Calculated properties

indium disilicate (space group #12); r2SCAN meta-GGA; a-axis length 6.650 Å; length of lattice vector b 8.634 Å; c lattice constant 4.711 Å; conventional-cell β 102.8 deg; vs observed: a = 6.626, b = 8.604, c = 4.707 Å (single crystal, 300 K, single-crystal X-ray diffraction, on the paper's own axes)
Y<sub>8</sub>C<sub>3</sub>NSe<sub>4</sub> (space group #166), Te on the Se site (Te<sub>Se</sub>) (site 1 of 2), 1 in every 8 substituted; r2SCAN meta-GGA; substitution energy 1.61 eV
lutetium pyrosilicate (space group #12), Hf on the Lu site (Hf<sub>Lu</sub>), 1 in every 6 substituted; r2SCAN meta-GGA; total magnetization of the cell 1 μ_B
BaSrOsRhO6 (space group R3); LAK; maximum site-projected spin moment 2.125 μ_B
BaCaAu<sub>2</sub>As<sub>2</sub> (space group #164), (11-20) surface plane, 6.7 Å thick layer; optB88-vdW; vacuum work function 3.94 eV
RhPt<sub>4</sub> (space group #166); SOGGA (remark: doubtful: it includes the strain energy of another functional's geometry); ΔH<sub>f</sub> 0.01 eV/atom
InAl<sub>3</sub>As<sub>3</sub>Sb (space group #8), (010) surface plane, 6.3 Å thick layer; r2SCAN+D3(BJ); electron affinity (EA) 4.82 eV
UNi<sub>2</sub>Ge<sub>2</sub> (space group #139); DFT (PBEsol); a-axis length 4.006 Å; c lattice constant 9.594 Å; vs observed: a = 4.106, c = 9.464 Å (diffraction)
K3ReH6 (space group Fm-3m), (110) surface, 9.0 Å film; DFT-LDA; vacuum work function 2.31 eV
delafossite AgAlO2 (space group R-3m), Cr substituting for Ag, 14.3% Cr; HSE06 hybrid DFT; computed largest energy gap near the Fermi level 1.251 eV; computed ε(lowest unoccupied) − ε(highest occupied) 1.251 eV; total magnetization of the cell 5 μ_B; maximum site-projected spin moment 4.002 μ_B; vs observed: undoped AgAlO2 (R-3m): optical gap 3.6 eV (powder, diffuse reflectance)
InGa<sub>4</sub>AlSb<sub>6</sub> (space group #6), Sn on the Al site (Sn<sub>Al</sub>), 1 in every 4 substituted; TM; computed ε(lowest unoccupied) − ε(highest occupied) 0.000 eV
MnRu<sub>5</sub> (space group #10); r2SCAN meta-GGA; electronic density of states near the Fermi level (within about 0.4 eV) 0.967 states/eV per atom; spin polarization around the Fermi energy 5.47 %; maximum site-projected spin moment 3.119 μ_B
RhIn<sub>4</sub> (space group #10), neutral In self-interstitial (In<sub>i</sub>), supercell of 30 atoms, under indium-rich conditions; SOGGA (remark: doubtful: it includes the strain energy of another functional's geometry); formation energy E<sub>f</sub> 0.13 eV
ScAl<sub>3</sub>Ir<sub>2</sub>CoNi (space group #8); r2SCAN meta-GGA; electronic density of states near the Fermi level (within about 0.4 eV) 0.390 states/eV per atom; enthalpy of mixing ΔH<sub>mix</sub> from the R-3m end members Sc<sub>4</sub>Ir<sub>2</sub>CoNi and Al<sub>4</sub>Ir<sub>2</sub>CoNi 7.062 meV per atom
In3Al6BC2 (space group C2/m); DFT (PBEsol); mean C–neighbor distance (6 nearest neighbors) 2.091 Å; mean B–neighbor distance (6 nearest neighbors) 2.134 Å
Mg<sub>3</sub>Si<sub>2</sub> (space group #96); HSE06 hybrid DFT; computed band gap 0.00 eV
CaZnSi (space group #194), Li on the Zn site (Li<sub>Zn</sub>), 1 in every 8 substituted; DFT-LDA (remark: doubtful: it includes the strain energy of another functional's geometry); substitution energy 0.44 eV
Pd<sub>7</sub>Cu<sub>4</sub>In (space group #2); DFT (PBEsol); lowest Γ-point phonon frequency excluding acoustic modes (imaginary reported as negative) 71.61 cm⁻¹
LaCuCdAs<sub>2</sub> (space group #156), neutral La monovacancy (V<sub>La</sub>), 45-atom simulation cell, with respect to the elemental phases; HSE06 hybrid DFT (remark: doubtful: it includes the strain energy of another functional's geometry); formation energy E<sub>f</sub> 6.37 eV
TiRh8 (space group I4/mmm); PET-OMat-S (machine-learned potential); polycrystalline shear modulus in the Voigt-Reuss-Hill approximation 123.5 GPa; E<sub>VRH</sub> 314.4 GPa; elastic stiffness coefficient c<sub>11</sub> 423.2 GPa; elastic stiffness coefficient c<sub>12</sub> 94.97 GPa; elastic stiffness coefficient c<sub>13</sub> 175.8 GPa; elastic stiffness coefficient c<sub>33</sub> 337.7 GPa
Ni4Cu3Al (space group Pmm2), Sn substituting for Al, 1 in 4; SOGGA; electronic density of states near the Fermi level (within about 0.4 eV) 0.836 states/eV per atom
AgCuIn<sub>2</sub>Te<sub>4</sub> (space group #121), (100) surface plane, 15.8 Å thick layer; N12-SX; ionisation energy 5.44 eV
MoPt<sub>2</sub>Si<sub>3</sub> (space group #26), Co on the Pt site (Co<sub>Pt</sub>) (10-fold site), 1 in every 8 substituted; r2SCAN+rVV10; substitution energy 0.76 eV
TiTaW<sub>2</sub> (space group #99); r2SCAN+SOC; electronic density of states near the Fermi level (within about 0.4 eV) 1.038 states/eV per atom